Computed values

We ran PBE on GaAlS3 [C2/m] and found that its volume is 19.5 Å³/atom.
When monoclinic HfTiGeSi$_3$ [C2] is calculated with r2SCAN, the volume is 15.5 Å³/atom.
We ran r2SCAN+D3(BJ) on WMoSe3S [P3m1] and found that its volume is 19.8 Å³/atom.
We ran PBE on HfZr2Ni3Al3 [Amm2] and found that its volume is 16.0 Å³/atom.
We ran PBEsol on cubic strontium nickel tungstate and found that its volume is 12.1 Å³/atom. In the lab, Sr2NiWO6 (I4/m) shows a volume of 12.22 Å³/atom (diffraction).
When Pt [Fm-3m] is calculated with r2SCAN, the volume is 15.3 Å³/atom. Experimentally, it has a volume of 15.08 Å³/atom (diffraction).
We ran MACE-MPA-0 (machine-learned potential) on YCo2B2 [Fmmm] and found that its volume is 11.9 Å³/atom. Experiment gives YCo2B2 (I4/mmm) a volume of 11.84 Å³/atom (diffraction).
We ran r2SCAN on tetragonal TiWAgCu$_2$ [I4mm] and found that its volume is 14.5 Å³/atom.
We ran SevenNet-0 (machine-learned potential) on monoclinic Hf$_2$Zr$_3$VN$_6$ [C2] and found that its volume is 11.7 Å³/atom.
We ran PBE on orthorhombic ScNbB$_2$ [Pmn2$_1$] and found that its volume is 12.2 Å³/atom.
We ran PET-MAD-S 1.6 (machine-learned potential) on monoclinic MoAs$_2$ (molybdenum diarsenide) [C2/m] and found that its volume is 17.2 Å³/atom. Experiment gives MoAs2 (C2) a volume of 16.77 Å³/atom (diffraction).
We ran EAM (force field) on gamma-iron and found that its volume is 11.9 Å³/atom. Experimentally, it has a volume of 11.58 Å³/atom (diffraction).